1. TlAlAs2 [P4/mmm, tetragonal], at 3 GPa: r²SCAN cell volume per atom 21.1 Å^3/atom
2. MoReS4 [C2/m]: PBE+D3(BJ) cell volume per atom 17.0 Å^3/atom
3. La2TiCoO6 [Fm-3m, cubic]: r²SCAN formation energy per atom -3.14 eV per atom
4. GeSi2O6 [C2]: PET-OMat-S (machine-learned potential) cell volume per atom 13.6 Å^3/atom
5. Li4Co3OF8 [Cm, monoclinic]: GGA-PBEsol cell volume per atom 9.3 Å^3/atom
6. patrónite (VS4): rev-vdW-DF2 cell volume per atom 20.5 Å^3/atom [experiment: volume = 20.99 Å³/atom (diffraction)]
7. AgCuGa2Se4 [I-4, tetragonal], at 1.5 GPa: GGA-PBEsol relative change in volume ΔV/V_0 -2.113 %
8. xenotime YPO4 [I41/amd, tetragonal]: PBE0+D3(BJ)-ATM calculated bandgap energy 8.54 eV [experiment: optical gap = 8.55 eV (powder, 7 K, exciton peak in VUV luminescence excitation spectrum)]